Computed values

In the lab, KCl (Fm-3m) shows a band gap of 8.5 eV (NaCl structure, approximate value). Within DFT-HSE06, rock-salt KCl (Fm$\bar{3}$m, #225) is found to have a theoretical largest gap near E$_F$ of 6.430 eV and a theoretical energy of the lowest unoccupied state relative to the highest occupied state of 6.430 eV.
S substituting for Br in BaH2O7Br2 (C2/c) (1 in 4) was studied in DFT-HSE06, where its theoretical largest gap near E$_F$ equals 2.969 eV, its theoretical energy of the lowest unoccupied state relative to the highest occupied state equals 2.969 eV, its M$_{tot}$ per cell equals 1 μ_B and its largest single-site spin moment (m$_{max}$) equals 0.147 μ_B.
Within DD-r2SCANH, Sn$_{\mathrm{Zr}}$ (site 1 of 3) in trigonal Zr$_3$SSe$_5$ (P3m1, #156) (1 out of 12) (remark: doubtful) is found to have a theoretical largest gap near E$_F$ of 0.371 eV and a theoretical energy of the lowest unoccupied state relative to the highest occupied state of 0.371 eV.
Within rev-vdW-DF2, neutral V$_{\mathrm{Si}}$ in rhombohedral GeSiC$_2$ (R3m, #160) (28-atom supercell) is found to have a theoretical largest gap near E$_F$ of 0.440 eV and a theoretical energy of the lowest unoccupied state relative to the highest occupied state of 0.100 eV.
Within DFT-HSE06, Sn$_{\mathrm{Ga}}$ (next to 3 As and 1 P) in triclinic InGa$_3$PAs$_3$ (P1, #1) (1 out of 12) is found to have a theoretical largest gap near E$_F$ of 0.693 eV and a theoretical energy of the lowest unoccupied state relative to the highest occupied state of 0.000 eV.
Within DFT-HSE06, Si$_{\mathrm{As}}$ in zircon-type ScAsO$_4$ (I4$_1$/amd, #141) (dopant: Si, 25%) is found to have a theoretical largest gap near E$_F$ of 4.716 eV, a theoretical energy of the lowest unoccupied state relative to the highest occupied state of 0.827 eV, a M$_{tot}$ per cell of 1 μ_B and a largest single-site spin moment (m$_{max}$) of 0.216 μ_B.
Within rVV10, Al$_{\mathrm{Sn}}$ (site 3 of 5) in triclinic CdSn$_5$O$_6$ (P1, #1) (1 out of 15) is found to have a theoretical largest gap near E$_F$ of 0.468 eV and a theoretical energy of the lowest unoccupied state relative to the highest occupied state of 0.000 eV.
Within DFT-HSE06, monoclinic Sn$_2$Ge$_2$STe$_3$ (Pm, #6) is found to have a theoretical largest gap near E$_F$ of 0.845 eV and a theoretical energy of the lowest unoccupied state relative to the highest occupied state of 0.845 eV.
Li substituting for Sn (next to 3 S and 3 Te) in Pb4Sn2S3Te3 (P3m1) (1 in 6) was studied in DFT-HSE06, where its theoretical largest gap near E$_F$ equals 0.591 eV and its theoretical energy of the lowest unoccupied state relative to the highest occupied state equals 0.000 eV.
Within mBJ, Cl$_{\mathrm{Se}}$ (site 2 of 6) in monoclinic Mg$_3$CdZn$_2$Se$_6$ (Cm, #8) (1 out of 18) is found to have a theoretical largest gap near E$_F$ of 2.608 eV and a theoretical energy of the lowest unoccupied state relative to the highest occupied state of 0.000 eV.
Y$_{\mathrm{La}}$ in double perovskite MgLa$_2$GeO$_6$ (1 out of 8) was studied in DFT-r2SCAN, where its theoretical largest gap near E$_F$ equals 4.993 eV and its theoretical energy of the lowest unoccupied state relative to the highest occupied state equals 4.993 eV.
Within DFT-PBEsol, a neutral Rb vacancy in Rb2PdSSe (Imm2) (35-atom cell) is found to have a theoretical largest gap near E$_F$ of 0.988 eV and a theoretical energy of the lowest unoccupied state relative to the highest occupied state of 0.000 eV.
Within DFT-PBEsol, S substituting for Cl in Rb2PdF2Cl2 (Cmmm) (1 in 8) (remark: doubtful) is found to have a theoretical largest gap near E$_F$ of 0.713 eV.
Measurements on undoped SrSnO3 (Pnma) find a band gap of 4.1 eV. Within DFT-HSE06, Ba$_{\mathrm{Sr}}$ in orthorhombic SrSnO$_3$ (Imma, #74) (dopant: Ba, 25%) is found to have a theoretical largest gap near E$_F$ of 3.185 eV and a theoretical energy of the lowest unoccupied state relative to the highest occupied state of 3.185 eV.
Neutral I$_{\mathrm{i}}$ in rhombohedral CaTlTeI (R3m, #160) (28-atom supercell) was studied in v2-sregTM, where its theoretical largest gap near E$_F$ equals 1.901 eV and its theoretical energy of the lowest unoccupied state relative to the highest occupied state equals 0.000 eV.
Within r2SCAN+rVV10, Cu$_{\mathrm{Ni}}$ in γ-Ni$_2$SiO$_4$ (1 out of 8) (remark: doubtful) is found to have a theoretical largest gap near E$_F$ of 1.164 eV.
Within DD-RSH-CAM, neutral F$_{\mathrm{i}}$ in trigonal NaSnGaF$_6$ (P312, #149) (27-atom supercell) (remark: doubtful) is found to have a theoretical largest gap near E$_F$ of 4.178 eV.
P$_{\mathrm{Se}}$ in cubic MgCd$_3$Se$_4$ (P$\bar{4}$3m, #215) (1 out of 16) was studied in DFT-HSE06, where its theoretical largest gap near E$_F$ equals 1.780 eV and its theoretical energy of the lowest unoccupied state relative to the highest occupied state equals 0.000 eV.
As measured, undoped NiF2 (P42/mnm) has a band gap of 9.0 eV. Cu$_{\mathrm{Ni}}$ in rutile NiF$_2$ (1 out of 8) was studied in RS-DDH (remark: doubtful), where its theoretical largest gap near E$_F$ equals 4.367 eV.
Neutral V$_{\mathrm{Sn}}$ in tetragonal SnGeSi$_2$O$_8$ (P$\bar{4}$, #81) (48-atom supercell) was studied in DFT-HSE06, where its theoretical largest gap near E$_F$ equals 4.175 eV and its theoretical energy of the lowest unoccupied state relative to the highest occupied state equals 4.175 eV.
Within DFT-r2SCAN, S$_{\mathrm{O}}$ (2-fold site) in rhombohedral CaGa$_2$As$_2$O$_7$ (R32, #155) (dopant: S, 14.3%) is found to have a theoretical largest gap near E$_F$ of 3.259 eV and a theoretical energy of the lowest unoccupied state relative to the highest occupied state of 3.259 eV.
monoclinic Cu$_2$InAlS$_2$Se$_2$ (C2, #5) was studied in r2SCAN+rVV10, where its theoretical largest gap near E$_F$ equals 0.952 eV and its theoretical energy of the lowest unoccupied state relative to the highest occupied state equals 0.952 eV.
Within r2SCAN+rVV10, tetragonal CsLiMnTe$_2$ (I$\bar{4}$m2, #119) (remark: not the ground state) is found to have a theoretical largest gap near E$_F$ of 1.392 eV and a theoretical energy of the lowest unoccupied state relative to the highest occupied state of 1.392 eV.
Pd$_{\mathrm{Sc}}$ in thortveitite (Sc$_2$Si$_2$O$_7$) (C2/m, #12) (dopant: Pd, 25%) was studied in DSH (remark: doubtful), where its theoretical largest gap near E$_F$ equals 4.008 eV.